Simulation summary

BrC$_2$Sc$_3$ (P-3m1, No. 164) / SevenNet-0 (machine-learned potential) / elastic constant C44: 25.57 GPa / Poisson's ratio (Hill average): 0.294 / longitudinal speed of sound in a polycrystal: 6.184 km/s / transverse speed of sound in a polycrystal: 3.339 km/s / elastic Debye temperature: 443.4 K
Al$_2$As$_2$GaSb (P3m1, No. 156) / DFT (LDA) / lowest optical phonon at the zone centre (negative if imaginary): 51.75 cm⁻¹
ordered YSc$_{0.5}$In$_{0.5}$N$_2$ (R3m, No. 160), +0.5% equibiaxial strain in (11-20) / PET-OMat-S (machine-learned potential) / volume: 13.6 Å³/atom
ordered Ta$_{3.5}$Nb$_{0.5}$CN (Pm, No. 6), -3.6% biaxial strain in (010), no Poisson relaxation / MACE-MPA-0 (machine-learned potential) / energy relative to the unstrained cell: 85.12 meV/atom / mean in-plane stress, positive in tension: -31.45 GPa
Cr$_4$P$_2$Sc (P4$_2$/mnm, No. 136) / DFT-PBE / volume: 12.9 Å³/atom
SnGeSi (P3m1) / DFT-PBEsol / volume: 25.4 Å³/atom
CdPbTe$_2$ (P3m1, No. 156) / PBEsol0 / computed smallest direct gap: 2.534 eV
Al$_5$BN$_6$ (P3m1, No. 156) / DFT-r2SCAN / volume: 9.7 Å³/atom
BiCa$_4$OP (I4mm, No. 107), constrained to the Ca$_4$AsBiO lattice / HSE06@PBE / computed smallest direct gap: 2.096 eV
SnGe3Se4 (C2/m) / DFT-PBEsol / formation energy: -0.29 eV/atom
InN$_3$Sc$_2$ (P-3m1, No. 164), +1% [0001] uniaxial strain / DFT (LDA) / computed band gap: 0.88 eV
MnO$_3$Pd (Pmma, No. 51) / PBE+U / lattice constant a: 7.205 Å / lattice constant b: 3.189 Å / lattice constant c: 5.050 Å
CaC2-type lutetium dicarbide (I4/mmm, No. 139) / optB88-vdW / lowest optical phonon at the zone centre (negative if imaginary): 318.3 cm⁻¹
ordered Mg$_{0.25}$Zn$_{0.75}$Cl$_2$ (Immm, No. 71) / DFT-PBEsol / hole mass (harmonic mean over directions): 1.384 m_e
GeSc2Te4, sheet / DFT-PBE (remark: doubtful) / work function: 4.84 eV
rock-salt indium nitride, applied [110]–[001] shear of +0.75% / WC / density of states at the Fermi level: 0.004 states/eV per atom
δ′-niobium nitride / PET-OMAD-S (machine-learned potential) / volume: 10.4 Å³/atom; vs observed: volume 10.55 Å³/atom (diffraction)
aluminum chloride (C2/m, #12), ε_biax = -2% in the (001) plane / PBE+D3(BJ) / energy relative to the unstrained cell: 6.324 meV/atom / mean in-plane stress, positive in tension: -2.105 GPa
SeSnTe (P3m1, No. 156), constrained to the PtSeTe lattice / PBE+D3(BJ) / elastic constant C44: 45.66 GPa
SrMg4Ti (P-6m2) / SevenNet-l3i5 (machine-learned potential) / lowest optical phonon at the zone centre (negative if imaginary): 53.66 cm⁻¹
ordered Hf$_{0.5}$Zr$_{0.5}$NbN$_2$ (Pmmm, No. 47) / DFT-PBE / volume: 11.3 Å³/atom
Sr2RuSnO6 (C2/m) / SevenNet-l3i5 (machine-learned potential) / shear modulus (Hill average): 47.44 GPa / Young's modulus (Hill average): 129.2 GPa / Poisson's ratio (Hill average): 0.362 / longitudinal speed of sound in a polycrystal: 5.975 km/s / transverse speed of sound in a polycrystal: 2.779 km/s / elastic Debye temperature: 393.5 K
In5BN6 (P31m) / DFT-r2SCAN / elastic Debye temperature: 451.9 K
SSeTi, ultrathin sheet / GFN1-xTB (tight binding) / mean in-plane Young's modulus of the sheet: 41.92 N/m